* NdVO₃ in #221: r²SCAN+rVV10 DOS within ~0.2 eV of EF 1.446 states/eV per atom, spin polarisation near the Fermi level 99.67 %, maximum spin magnetic moment on a single atom 3.085 μ_B
* TaTi₄C₅ in #166: GGA-PBEsol DOS within ~0.2 eV of EF 0.226 states/eV per atom
* Ga₅AlN₆ in #156, ε_[112̄0] = -1%, uniaxial: GGA-PBEsol cell length a 3.169 Å, unit cell dimension c 15.49 Å, mass per unit volume 5.702 g/cm^3, ⟨dNN⟩ 1.926 Å, shortest N nearest-neighbour distance 1.895 Å, first-shell N bond distance (max.) 1.957 Å
* MgS₂ in #166, initialized in the C2/m phase: GGA-PBE (remark: doubtful) ε∞ (isotropic average) 6.031, static refractive index n(0) averaged over directions 2.456
* GaVGe₂ in #186: GGA-PBE formation energy 0.3 eV per atom
* CaCl2 in Fm-3m, +3% biaxial strain in the (001) plane: GW (G0W0 from PBE) calculated band gap 7.5 eV; vs expt.: unstrained CaCl2 (Pnnm): band gap 10.5 eV (single crystal, XPS and quantum yield)
* Al₃P₂Sb in #156: PBE+D4 volume per atom 23 Å³ per atom
* ZnS (zinc sulfide) in #186, initial space group P63mc, form 1: GGA-PBEsol calculated band gap 2.1 eV; vs expt.: ZnS (sphalerite, F-43m): band gap 3.54 eV (298 K)
* HgMg₂SeTe₂ in #156, ε_biax = +2.4% in the (0001) plane, all other strains zero: PBE+D3(BJ) strain energy per atom 10.62 meV per atom, mean in-plane stress (negative in compression) 2.138 GPa
* Na₂CO₃ (sodium carbonate) in #12: GGA-PBEsol volume per atom 11 Å³ per atom; vs expt.: volume 11.56 Å³/atom (295 K, diffraction)
* LaPb2TaO6 in C2/m, -2.4% biaxial strain in the (001) plane: r²SCAN first-shell Ta bond distance (max.) 2.012 Å, lattice strain perpendicular to the (001) planes 3.096 %
* NbPtS₂Se₂ in #156: r²SCAN+rVV10 formation energy -0.8 eV per atom